A15 Mo3Ga (Pm-3n), (111) surface by r2SCAN meta-GGA → specific surface energy 3.11 J/m^2
Ba3Ca3Sb2N2 (P63/mmc) by a photodiode's simulation (drift-diffusion, with HSE06's gap and carriers and r²SCAN+rVV10's spectrum) (remark: for evenly absorbed light, since the calculation absorbs none) → photodiode 3 dB bandwidth 2.90 GHz, saturation current density J_sat 1291.9 A/cm²
Ca2PdGa7 (P-4m2), gap: HSE06 by r²SCAN, with independent particles → layer thickness d (OD = 3, λ = 193 nm) 52 nm, index of refraction of the film at 193 nm 0.84, extinction coefficient k of the film at 193 nm 2.19
Ti2SnO6 (P-31m) by B3LYP → ε_∞ 5.25, lowest Γ-point optical vibrational wavenumber -74 cm^-1, max. Gamma-point phonon frequency (incl. LO/TO splitting) 766 cm^-1
Co₂FeO₄(001) surface (Imma) by r2SCAN meta-GGA → specific surface energy 1.48 J/m^2
DyRuGa₃ (Pm3̄m) by r2SCAN meta-GGA → intermediate principal plasma energy normalized to the largest 1, solar absorptance α_s (flat surface) 46 %, visible light transmission (VLT) at 10 nm film thickness 20 %, Q_LSP (−ε′/ε″) at 300 nm 0.00, reflectivity R(λ = 300 nm) 47 %, ΔR between polarizations at 300 nm 0 points
LiMg₃Ga₃ (Cmcm) by r2SCAN meta-GGA → magnetic moment 0.00 μB per atom
Ba₃NbO₆ (P1) by r²SCAN+rVV10 (remark: the magnetic order is undecided) → magnetic moment 0.10 μB per atom
La₆FeSn₂ (Fm3̄m) by r2SCAN meta-GGA → formation energy -0.47 eV per atom
YCu₄Al₂ (I4/mmm) by r2SCAN meta-GGA → density ρ 6.40 g/cm³, formation energy with respect to competing phases 19 meV/atom, atomization energy per atom 4.21 eV per atom, density of states at the Fermi energy 0.37 per eV per atom
ilmenite MgTiO₃ by PBEsol, with HSE06's band energies → acoustic-phonon contribution to the hole resistivity, to the nearest 5% 15 %, τ_m (holes) 6 fs, hole mobility parallel to the c axis of a uniaxial crystal 2 cm² V⁻¹ s⁻¹, hole mobility along the highest-mobility axis (full matrix elements) 3 cm² V⁻¹ s⁻¹, magnitude of the Seebeck coefficient at a hole concentration of 10¹⁸ cm⁻³ in that model 750 uV/K, HSE06 valence-band density-of-states mass 12.69 m_0
Zr₆Ru₇Ga₁₆ (Fm3̄m) by Meep, on r²SCAN → wire-grid polarizer extinction ratio at 365 nm 22.5 dB, WGP transmission T (λ = 365 nm) 66 %
ordered SnSe₀.₂₅S₀.₇₅ (P1̄) by DD-r²SCANH with spin-orbit coupling → calculated E_gap 1.15 eV; vs observed: SnSe0.25S0.75 (alloy, orthorhombic, Pnma): smallest direct gap 1.2 eV (film, UV-Vis transmission)
BeInAlTe4 (I-4) by r2SCAN meta-GGA → electronic contribution to the dielectric constant from r2SCAN 7.83
Fe₃Zn₁₀ (Fmm2) by r2SCAN meta-GGA → density ρ 7.70 g/cm³, formation energy with respect to competing phases 2 meV/atom, atomization energy per atom 2.22 eV per atom, density of states at the Fermi energy 0.32 per eV per atom
Zn2TaN3 (Cmc21) by Boltzmann equation in r²SCAN → off-diagonal fraction κ_OD/κ_L at 300 K (BTE, r2SCAN) 0.81 %, κ_L,max/κ_L,min (r2SCAN, 300 K) 1.17, κ_lat along the lowest-conductivity axis (T = 300 K, r²SCAN) 21.52 W/(m·K), mean phonon Γ/ω (r2SCAN, 300 K) 0.8 %, Tr(κ_L)/3 at 300 K from DFT (r2SCAN) and the Boltzmann transport equation 22.89 W/(m·K)
Ba₂PbBiO₆ (C2/m) by r2SCAN meta-GGA → magnetic moment 0.00 μB per atom
CoMnV₄O₁₂ (C2) by r²SCAN+U → magnetic moment 0.44 μB per atom
SrNd₂O₄ (Fd3̄m) by HSE06 hybrid DFT (remark: 4f levels left out) → calculated smallest direct gap 5.08 eV
Ti₃MoGa₂ (Cmmm) by r2SCAN meta-GGA → modulus of rigidity 73 GPa, modulus of elasticity in tension 188 GPa
Sn₂P₂Se₆ (P2₁/c) by r²SCAN+rVV10 → incompressibility 25 GPa
Cd₃Hf₂O₇ (Cmc2₁) by r2SCAN meta-GGA → incompressibility 171 GPa
MgCd₂Te₃ (Cmc2₁) by Meep, on r²SCAN with the gap of HSE06 → extinction ratio of the wire-grid polarizer at 193 nm 22.5 dB, wire-grid pass-axis transmission (193 nm) 31 %
TlCuZrSe₃ (Cmcm) by Boltzmann equation in r²SCAN → relative coherence contribution to the lattice thermal conductivity at 300 K (r2SCAN) 18.63 %, mean phonon Γ/ω (r2SCAN, 300 K) 5.6 %, Tr(κ_L)/3 at 300 K from DFT (r2SCAN) and the Boltzmann transport equation 1.06 W/(m·K); vs observed: thermal conductivity 0.88 W/(m K) (295 K)